HfAgNiAl (P63mc)
functional: r2SCAN meta-GGA
density: 9.559 g/cm³
mean distance to the nearest neighbour: 2.599 Å
lattice constant a: 4.241 Å
lattice constant c: 8.296 Å
mean distance from the Ag site to its 11 nearest neighbours: 2.762 Å

Li2BaCaBi2 (P-3m1)
functional: vdW-DF3-opt2
bulk modulus: 32 GPa

BaSnF6 (R-3m)
functional: r2SCAN meta-GGA
volume: 15.1 Å³/atom

YPb2NbO6 (C2/m)
functional: DFT (PBEsol)
mean electron mass: 0.33 m_e

HfZrGa (P63/mmc)
functional: DFT (PBEsol)
elastic constant C33: 207.9 GPa
elastic constant C44: 65.50 GPa
Drude plasma energy (mean over directions): 4.287 eV
Drude plasma energy (in the basal plane): 3.468 eV
Drude plasma energy (along c): 5.574 eV
resistivity times mean free path, ρλ (mean over directions): 10.32 10⁻¹⁶ Ω m²

LaTiIr2Ga (I-4m2)
functional: DFT (PBEsol)
volume: 18.9 Å³/atom

Ti2S4Br3Cl (P1)
functional: r2SCAN+D3(BJ)
lowest optical phonon at the zone centre (negative if imaginary): 78.42 cm⁻¹

GaP (P42/mnm)
functional: optB88-vdW
volume: 21.9 Å³/atom
measured: GaP (F-43m): volume 20.24 Å³/atom (diffraction)

ScNiSn (F-43m)
functional: MACE-MPA-0 (machine-learned potential)
volume: 19.7 Å³/atom
measured: ScNiSn (Pnma): volume 18.03 Å³/atom (diffraction)

Mo2TiSi3 (Amm2), under uniaxial strain of +1.5% in the [010] direction
functional: r2SCAN meta-GGA
lowest optical phonon at the zone centre (negative if imaginary): 113.7 cm⁻¹

ordered Sn0.1Si0.9 (Imm2)
functional: DFT (PBEsol)
energy of formation: 0.05 eV/atom

Hg3S2Se (Cmc21)
functional: DFT (PBEsol)
volume: 26.5 Å³/atom

Ca4N4SeS (C2)
functional: r2SCAN meta-GGA
volume: 18.1 Å³/atom

BaSr2CaO4 (Cmmm), -0.8% biaxial strain parallel to (001)
functional: B3LYP
theoretical band gap: 4.61 eV

CaBi2HfO6 (R3), -1.2% biaxial strain parallel to (0001)
functional: r2SCAN meta-GGA
energy relative to the unstrained cell: 2.950 meV/atom
mean in-plane stress, positive in tension: -2.681 GPa

In2Au3Sb5 (R3m)
functional: DFT-LDA
density of states within about 0.2 eV of the Fermi level: 0.607 states/eV per atom

AgAlS2 (P42/m)
functional: r2SCAN0
theoretical smallest direct gap: 4.959 eV
measured: AgAlS2 (I-42d): band gap 3.13 eV (single crystal, room-temperature gap)

BaAg2HfSe3S (P1)
functional: DFT (PBEsol)
remark: doubtful: the cells may differ in a second way, such as a distortion that only some of them made, so their differences needn't come from the stated change
mean electron mass: 0.50 m_e

Mn4Pd4BiSb3 (P-43m)
functional: r2SCAN meta-GGA
lowest optical phonon at the zone centre (negative if imaginary): 75.76 cm⁻¹

ordered Mg0.75Zn0.25Se (Cmmm)
functional: r2SCAN meta-GGA
remark: doubtful
hole mass (harmonic mean over directions): 0.589 m_e

FePd3 (I4/mmm)
functional: DFT-LDA
net moment: 1.00 μB/atom
measured: FePd3 (Cu3Au type, Pm-3m): saturation moment per atom 1 μB (approximate value)

HfV2C2 (R-3m)
functional: HSE06 hybrid DFT
density of states within about 0.2 eV of the Fermi level: 0.250 states/eV per atom

Rb2NbF4 (Fmmm)
functional: r2SCAN meta-GGA
energy of formation: -2.47 eV/atom

Ti2GeAsTe2 (P-4m2), constrained to the Ti2SiAsTe2 lattice
functional: DFT-LDA
remark: without LO-TO splitting
top optical phonon: 312 cm-1